Q: What does optB88-vdW give for zinc-blende molybdenum mononitride (remark: doubtful: it includes the strain energy of another functional's geometry)?
A: The formation energy from the elements is -0.4 eV per atom.
In the lab, MoN (phase not stated) shows a formation enthalpy of -70 kJ/mol.

Q: What does MACE-MPA-0 (machine-learned potential) give for a sheet of PtO2?
A: The formation energy from the elements is -0.6 eV per atom.

Q: What does DFT (PBE) give for α-elemental magnesium (pressurized to 6 GPa)?
A: The average volume per atom is 20 Å^3/atom.
In experiments on Mg (P63/mmc) at ambient pressure, the volume is 23.79 Å³/atom (diffraction).

Q: What does GFN1-xTB (tight binding) give for Sn3Si5 (P-43m) (+2.4% uniaxial strain along [111])?
A: The average volume per atom is 24 Å^3/atom.

Task: estimate the DFT (PBE) result for tetragonal ZnGeSn₂P₄ (No. 82).
Answer: average volume per atom 24 Å^3/atom

Q: What does HSE06@PBE give for rhombohedral In₂GaAlO₆ (No. 146) (+2% uniaxial deformation along [0001])?
A: The calculated E_gap is 3.8 eV.

Task: estimate the revPBE result for orthorhombic Ti₂VMn₂Zn₃ (No. 38) ((001) biaxial strain, ε_∥ = +3%, ε_⊥ = 0) (remark: doubtful).
Answer: total magnetic moment per atom 0.5 μB per atom

Q: What does AM05 give for monoclinic Ag₃Cu₃Sn₂ (No. 6)?
A: The average DOS within approximately ±0.2 eV of the Fermi level is 0.236 states/eV per atom.

Q: What does DFT (PBE) give for AlTaO4 (C2/m)?
A: The shortest Al nearest-neighbour distance is 1.834 angstrom and the largest Al–ligand distance in the first coordination shell is 2.000 angstrom.

Task: estimate the DFT (PBE) result for orthorhombic Ti₃VO₈ (No. 71) (+1% strain along [010], no Poisson relaxation).
Answer: average nearest-neighbor distance 1.945 angstrom, shortest O nearest-neighbour distance 1.922 angstrom and largest O–ligand distance in the first coordination shell 2.010 angstrom

Task: estimate the r2SCAN meta-GGA result for cubic zinc monosulfide (No. 216) (at the lattice parameters of ZnSe).
Answer: calculated E_gap 2.1 eV
In experiments on unstrained ZnS (zincblende, F-43m), the band gap is 3.66 eV (300 K).

Q: What does DFT-LDA give for monoclinic Li₂CoRhO₄ (No. 12)?
A: The calculated smallest direct gap is 0.835 eV.